Simulation summary

a BCsSe3(001) slab (space group P21/c) (6.1 Å thick layer) was studied in HSE06@PBE, where its ionization potential equals 5.11 eV.

A two-dimensional crystal of Hf2S3Se3Ti (space group Cm) (1L) was studied in r²SCAN+D3(BJ), where its ionization potential equals 5.96 eV.

Within DFT (PBEsol), the (010) surface of In2Ga2AlP5 (space group Imm2) (4.0 Å film) is found to have an ionization potential of 5.41 eV.

Within DFT (PBE), the (100) surface of YScInN3 (space group Imm2) (10.0 Å film) is found to have an ionization potential of 3.78 eV.

Within DFT (PBEsol), the (11-20) surface of NaLiCl2 (space group R-3m) (11.3 Å film) is found to have an ionization potential of 6.45 eV.

A two-dimensional crystal of MoTe4W (space group Pmma) (1L) was studied in r²SCAN+rVV10, where its ionization potential equals 4.94 eV.

Within DFT (PBEsol), an Al2LaO6Sc(100) slab (space group Imm2) (5.3 Å thick layer) (remark: doubtful: the cells may differ in a second way, such as a distortion that only some of them made, so their differences needn't come from the stated change) is found to have an ionization potential of 5.01 eV.

Within BLYP, a sheet of InSbSTe2 (remark: doubtful) is found to have an ionization potential of 5.85 eV.

a GaIn2N4Y(010) slab (space group Cm) (8.9 Å thick layer) was studied in r2SCAN meta-GGA, where its ionization potential equals 4.50 eV.

A two-dimensional crystal of BrILa2N2 was studied in DFT (PBEsol) (remark: doubtful), where its ionization potential equals 5.19 eV.

a Li2NbO6Ta(11-20) slab (space group R-3) (10.3 Å thick layer) was studied in DFT (PBEsol), where its ionization potential equals 7.03 eV.

an AgLuSe2(001) slab (space group P212121) (13.4 Å thick layer) was studied in DFT (PBEsol), where its ionization potential equals 5.81 eV.

an AlAsGaN(11-20) slab (space group R3m) (7.1 Å thick layer) was studied in DFT-LDA, where its ionization potential equals 4.98 eV.

Within revPBE+D3, a two-dimensional crystal of S3Sb4Te3 (space group Cm) (2 ML) (remark: doubtful) is found to have an ionization potential of 5.52 eV.

a Ga2InP3(110) slab (space group Cmc21) (11.7 Å thick layer) was studied in HSE06@PBE, where its ionization potential equals 5.73 eV.

Within PBE+D3(BJ), a two-dimensional crystal of S5TeW3 (space group Cm) (1L) (remark: doubtful) is found to have an ionization potential of 5.02 eV.

Within DFT (PBE), a Pb7S6Se(110) slab (space group C2/m) (8.3 Å thick layer) is found to have an ionization potential of 4.74 eV.

Within DFT-LDA, a chalcopyrite As2CdGe(110) slab (6.3 Å thick layer) is found to have an ionization potential of 5.29 eV.

The (11-20) surface of B2NP (space group R3m) (8.6 Å film) was studied in HSE06@PBE, where its ionization potential equals 5.17 eV.

a Pb2SSe(110) slab (space group P4/mmm) (12.2 Å thick layer) was studied in DFT (PBE), where its ionization potential equals 4.47 eV.

A two-dimensional crystal of tungstenite (S2W) (space group P63/mmc) (5 ML) was studied in rev-vdW-DF2, where its ionization potential equals 5.36 eV. In the lab, S2W (R3m) shows an ionisation energy of 5.74 eV (film, 1 layer).

Within HSE06 hybrid DFT, a two-dimensional crystal of As3Sb3Se4Te5 (remark: doubtful) is found to have an ionization potential of 4.91 eV.

Within HSE06@PBE, a CdTe2Zn(11-20) slab (space group R3m) (6.8 Å thick layer) is found to have an ionization potential of 5.74 eV.

Within rVV10, a two-dimensional crystal of BiSbTe3 (space group P21/m) (1L) is found to have an ionization potential of 5.26 eV.